Computed values

Task: estimate the LDA (VWN) result for B20 RuGe in P213 (+2.25% biaxial strain in the (111) plane) (remark: doubtful: the gap is so narrow that the bands may be crossed or inverted).
Answer: calculated minimum direct band gap 0.166 eV
As measured, unstrained RuGe (B20 cubic, P213) has a band gap of 0.15 eV (ceramic, electrical resistivity).